Simulation summary

When tetragonal K2Li2SeTe [P4mm] is calculated with AM05, the formation energy from the elements is -1.10 eV per atom.
We ran PBEsol+DMFT on orthorhombic MnPtNi4 [Cmmm] (+1.5% uniaxial strain along [100], other dimensions held) and found that its largest paramagnetic-state d-shell local moment at long times is 3.730 Bohr magnetons and its largest instantaneous d-electron local moment is 3.863 Bohr magnetons.
When Mg2FeH6 [Fm-3m] (at 20 GPa) is calculated with DFT-PBEsol, the bulk modulus is 157 GPa. In the lab, Mg2FeH6 (Fm-3m) shows a bulk modulus of 75.4 GPa (powder, high-pressure synchrotron X-ray diffraction).
When hexagonal TiWS2Te2 [P-6m2] is calculated with optB88-vdW, the magnetic moment per atom is 0.03 μB per atom.
When Rb2CaMgF6 [Fm-3m] is calculated with DFT (r2SCAN) (remark: doubtful), the directional harmonic mean hole mass ⟨1/mh*⟩⁻¹ is 3.324 mₑ.
We ran DFT (r2SCAN) on tetragonal Pb4MgTeSe4 [I4/m] and found that its directional harmonic mean hole mass ⟨1/mh*⟩⁻¹ is 0.292 mₑ.
We ran DFT (r2SCAN) on B19 WIr [Pmma] (+1.6% biaxial strain in the (001) plane, other dimensions held) and found that its average nearest-neighbour interatomic distance is 2.759 Å, its smallest first-neighbour distance of tungsten is 2.759 Å and its longest W bond length in the first coordination shell is 2.818 Å.
When monoclinic Fe5Ga [C2/m] (+2.4% uniaxial strain along [010]) is calculated with DFT-PBEsol, the lowest optical phonon frequency at Γ (imaginary shown as negative) is 124.4 1/cm.
When cubic MgPdTe [F-43m] is calculated with LAK, the formation energy from the elements is -0.63 eV per atom.
When orthorhombic HfIr2Pt [Cmmm] is calculated with hybrid DFT (HSE06), the volume per atom is 15.4 Å³ per atom.
When monoclinic RbAgTl2BrCl3 [Pm] is calculated with EV93, the mean clamped-ion dielectric constant is 3.392 and the isotropically averaged refractive index n(λ → ∞) is 1.842.
We ran GW (G0W0@r2SCAN) on orthorhombic Na4Au2PSb [Amm2] and found that its computed minimum vertical band gap is 0.778 eV.
When tetragonal WRh6Sn [P4/mmm] is calculated with optB86b-vdW, the computed bandgap energy is 0.00 eV.
We ran DFT (LDA) on cubic Si4C3Ge [P-43m] (-1.5% biaxial strain in the (001) plane) (remark: doubtful: the k-mesh, or the interpolation on it, may be too coarse) and found that its density of states within about 0.2 eV of the Fermi energy is 0.137 states/eV per atom.
When cubic InB3N4 [P-43m] is calculated with GFN1-xTB (tight binding), the lowest optical phonon frequency at Γ (imaginary shown as negative) is 252.2 1/cm.
We ran DFT (r2SCAN) on tetragonal Hf2N2O [I4/mmm] (remark: doubtful: two programs disagree under PBEsol) and found that its average linear CTE at room temperature is 0.755 ×10⁻⁶ K⁻¹ and its Grüneisen parameter at room temperature is 0.217.